Q: What does LDA give for Bi_Nb (next to 2 C and 4 N) in Ti₃Nb₂CN₄ [Cm] (1-in-6 replacement)?
A: The electronic density of states near the Fermi level (within about 0.4 eV) is 0.385 states/eV per atom.

Q: What does SevenNet-0 (machine-learned potential) give for MgHfO₃ [I4/mcm]?
A: The ΔH_f is -2.89 eV atom⁻¹.

Task: estimate the WC result for Te_P in MoP [P3m1] ((0001)-oriented, in-plane biaxial strain of -0.8%, 1 of 18 sites doped).
Answer: electronic density of states near the Fermi level (within about 0.4 eV) 0.388 states/eV per atom

Task: estimate the PBE result for the zincblende SiGe (110) surface (6.0 Å film with H-terminated surfaces).
Answer: film thickness t between the outermost non-hydrogen atom centers 3.892 Å and closest contact distance among atoms other than hydrogen 2.404 Å

Task: estimate the WC result for V_In⁰ (site 3 of 3) in InAlN₂ [P3m1] (36-atom supercell) (remark: doubtful: the moment doesn't fit the electron count, so bands are partly filled on this k-mesh).
Answer: net spin magnetisation per cell 2.704 μ_B and highest spin moment of any atom 0.615 μ_B

Q: What does PET-OMat-S (machine-learned potential) give for Na₃Au [Fm3̄m]?
A: The Hill-averaged shear modulus G_H is 5.16 GPa, the isotropic Young's modulus in the Voigt–Reuss–Hill (VRH) scheme is 14.22 GPa, the highest Gamma-point phonon wavenumber of the calculated cell is 158.3 cm⁻¹ and the Poisson's ratio (Hill) is 0.376.

Task: estimate the RPBE result for the AuCuSn₂ (112̄0) surface [P3̄m1] (4.2 Å thick film).
Answer: electronic density of states near the Fermi level (within about 0.2 eV) 0.495 states/eV per atom

Q: What does PBE give for the rutile MgF₂ (001) surface (7.7 Å thick film)?
A: The EA is 1.90 eV.

Task: estimate the r²SCAN result for a thin film exposing the (111) face of Ni₃Ga (thickness ≈ 8 Å).
Answer: electronic density of states near the Fermi level (within about 0.2 eV) 0.599 states/eV per atom, degree of spin polarisation around E_F -43.36 % and highest spin moment of any atom 0.467 μ_B

Task: estimate the HSE06 result for V_Se⁰ in a sheet of HfSSe (36-atom supercell) (remark: doubtful: the k-mesh, or the interpolation on it, may be too coarse).
Answer: ionization energy 4.81 eV

Task: estimate the PBEsol result for Pd_Ru (site 4 of 5) in Ru₉Rh [P6̄m2] (2.78% Pd doping).
Answer: electronic density of states near the Fermi level (within about 0.4 eV) 0.884 states/eV per atom

Experiment gives SnSe (orthorhombic (GeS-type, Pnma)) an ionisation energy of 4.92 eV ((100) face, XPS secondary cut-off).
Task: estimate the HSE06@PBE result for a 2D slab of alpha-SnSe [Pnma] (number of layers: 4).
Answer: ionization energy 4.64 eV

Q: What does PBE give for Sb_Ir (site 2 of 2) in RuIr₃O₈ [Cmmm] (1-in-6 replacement) (remark: doubtful)?
A: The substitutional energy is -1.32 eV.

As measured, KNO3 (Pnma) has a volume of 15.96 Å³/atom (298 K, diffraction).
Q: What does MACE-MPA-0 (machine-learned potential) give for KNO3 phase IV [Pnma] (remark: doubtful: it relaxed to a cell whose proportions differ from the given one's by over 8%)?
A: The volume per atom is 17.0 Å3/atom.

Task: estimate the PW91 result for the (110) surface of YSc4N5 [I4/mmm] (9.1 Å film).
Answer: electronic density of states near the Fermi level (within about 0.2 eV) 0.016 states/eV per atom

Q: What does r²SCAN+rVV10 give for As_O (site 5 of 7) in La₂Ti₂O₇ [Cmc2₁] (7.14% As doping) (remark: doubtful: the moment doesn't fit the electron count, so bands are partly filled on this k-mesh)?
A: The net spin magnetisation per cell is 0.500 μ_B and the highest spin moment of any atom is 0.168 μ_B.

Task: estimate the PBE result for the wurtzite GaSb (112̄0) surface [P6₃mc] (4.4 Å thick film).
Answer: γ_surf 0.34 J/m^2

Q: What does SevenNet-0 (machine-learned potential) give for the zincblende AlN (110) surface (9.3 Å thick film)?
A: The γ_surf is 2.16 J/m^2.

Q: What does PBE give for Mo_W in W [Im3̄m] (12.5% Mo doping)?
A: The electronic density of states near the Fermi level (within about 0.4 eV) is 0.508 states/eV per atom.

Measurements on Mg (P63/mmc) find a mean surface energy of 0.79 J/m².
Q: What does PBE give for the (0001) surface of Mg [R-3m] (5.2 Å film) (remark: doubtful: it includes the strain energy of another functional's geometry)?
A: The γ_surf is 0.59 J/m^2.

Task: estimate the LDA result for L10 AgPd [P4/mmm].
Answer: volume per atom 15.0 Å3/atom

Task: estimate the rev-vdW-DF2 result for a sheet of MgPb3O4 [I4mm] (1 layer) (remark: doubtful).
Answer: ionization energy 4.65 eV

Q: What does r²SCAN+D3(BJ) give for P_S (next to 3 V) in WVS₂Se₂ [P3m1] (12.5% P doping)?
A: The lattice constant a is 3.251 Å, the cell parameter along the c axis is 12.41 Å, the average bond length at the dopant site (3 nearest neighbors) is 2.323 Å and the ΔV/V (per-atom volumes) is -0.301 %.

Q: What does MACE-MPA-0 (machine-learned potential) give for the (100) surface of NbSiAs [P4/nmm] (7.0 Å film)?
A: The γ_surf is 1.86 J/m^2.

Task: estimate the PBE result for the SnC (001) surface [Pnnm] (5.3 Å thick film).
Answer: work function 4.35 eV

Q: What does PBEsol give for V_O⁰ in PtCoO₂ [R3̄m] (28-atom supercell)?
A: The average nearest-neighbor outward relaxation at the defect site is -0.094 Å and the largest displacement magnitude among host-lattice atoms is 0.165 Å.

Task: estimate the vdW-DF-C09 result for the w-InN (101̄0) surface (9.2 Å thick film).
Answer: ionization energy 5.13 eV

Q: What does optB88-vdW give for V_Mg⁰ in MgZnO₂ [I4₁/amd] (vs. pure elements, 32 atoms/cell) (remark: doubtful: it includes the strain energy of another functional's geometry)?
A: The E_f is 7.82 eV.

Q: What does PBEsol give for V_W⁰ in TiWBSe [P6̄m2] (32-atom supercell)?
A: The average nearest-neighbor outward relaxation at the defect site is -0.050 Å and the largest displacement magnitude among host-lattice atoms is 0.131 Å.

Task: estimate the rigid-ion Morse (force field) result for BaSrZrTiO₆ [F4̄3m].
Answer: Hill-averaged shear modulus G_H 90.66 GPa, isotropic Young's modulus in the Voigt–Reuss–Hill (VRH) scheme 231.1 GPa, highest Gamma-point phonon wavenumber of the calculated cell 890.1 cm⁻¹, Poisson's ratio (Hill) 0.275, aggregate compressional wave velocity V_P 7.166 km s⁻¹ and polycrystalline shear wave velocity 3.993 km s⁻¹

Q: What does PBEsol give for the NbP (110) surface [I4₁md] (8.2 Å thick film)?
A: The avg. NN distance r_NN is 2.460 Å, the film thickness (nucleus to nucleus) is 7.146 Å and the minimum atomic pair distance r_min is 2.380 Å.

Task: estimate the SevenNet-0 (machine-learned potential) result for Pd_Cu in Ni₆CuAl [P4/mmm] (1-in-4 replacement).
Answer: substitutional energy 0.22 eV